Computed values

PET-OMat-S (machine-learned potential) run on TiRuAl₂ [F4̄3m] finished: cell volume per atom = 15 Å^3/atom
N12-SX run on Be₄Se₃O [P4̄3m] finished: cell volume per atom = 14 Å^3/atom
PBEsol run on Mg₂ZnCd₃Se₄Te₂ [Cm] finished: cell volume per atom = 29 Å^3/atom
PBEsol run on Ba2CaSiO [C2/m] finished: cell volume per atom = 27 Å^3/atom
SevenNet-0 (machine-learned potential) run on Ta₅Mo₃ [Cmmm] finished: cell volume per atom = 17 Å^3/atom
SevenNet-0 (machine-learned potential) run on CaSiTeO₆ [P6̄c2] finished: cell volume per atom = 12 Å^3/atom
PBEsol run on Ca₂Co₂BSi [Immm] finished: cell volume per atom = 17 Å^3/atom
r2SCAN run on ordered Ge₀.₅Si₂.₅N₄ [F4̄3m], at 4 GPa finished: cell volume per atom = 8 Å^3/atom
r2SCAN+D4 run on ordered GaTe₀.₅S₀.₅ [P6₃mc], +0.8% biaxial strain in the (0001) plane finished: cell volume per atom = 26 Å^3/atom
TM run on AuGeAs2 [C2/m], +3% biaxial strain in the (100) plane finished: cell volume per atom = 20 Å^3/atom
LDA run on Hf₃C₂N [I4/mmm] finished: cell volume per atom = 12 Å^3/atom
r2SCAN run on Ir₂Ni₂GeSi [P4mm] finished: cell volume per atom = 13 Å^3/atom
optPBE-vdW run on SnPb₅Se₆ [P3̄1m] finished: cell volume per atom = 31 Å^3/atom
SevenNet-0 (machine-learned potential) run on ScAlO₃ [Pmn2₁] finished: cell volume per atom = 17 Å^3/atom; vs expt.: ScAlO3 (Pnma): volume = 9.30 Å³/atom (diffraction)
r2SCAN run on Y₂Ag₃AuIn₂ [P4̄m2] finished: cell volume per atom = 21 Å^3/atom
HSE06 run on In₅Ge [Cmmm] (remark: doubtful: it relaxed to a cell whose proportions differ from the given one's by over 8%) finished: cell volume per atom = 25 Å^3/atom
PET-MAD-S 1.6 (machine-learned potential) run on kesterite-type Cu₂ZnSnSe₄, +1% biaxial strain in the (001) plane finished: cell volume per atom = 23 Å^3/atom; vs expt.: unstrained Cu2ZnSnSe4 (I-42m): volume = 22.93 Å³/atom (diffraction)
PBEsol run on Lu₃GaSiGe₃O₁₄ [C2/m] finished: cell volume per atom = 10 Å^3/atom
SevenNet-0 (machine-learned potential) run on rutile-type IrO₂, +1% uniaxial strain along [100] finished: cell volume per atom = 11 Å^3/atom; vs expt.: unstrained IrO2 (P42/mnm): volume = 10.68 Å³/atom (diffraction)
SevenNet-0 (machine-learned potential) run on Ba₂TaO₄ [I4/mmm] finished: cell volume per atom = 17 Å^3/atom
r2SCAN run on NbTi₂Ru₃ [P4/mmm] finished: cell volume per atom = 15 Å^3/atom
rVV10 run on ordered VS₁.₅Se₀.₅ [Pm] finished: cell volume per atom = 19 Å^3/atom
PET-MAD-S 1.6 (machine-learned potential) run on CaTiF6 [Fm-3m] finished: cell volume per atom = 17 Å^3/atom; vs expt.: CaTiF6 (R-3m): volume = 16.99 Å³/atom (diffraction)
MS-B86bl run on Ga₅As₄Bi [Imm2] finished: cell volume per atom = 25 Å^3/atom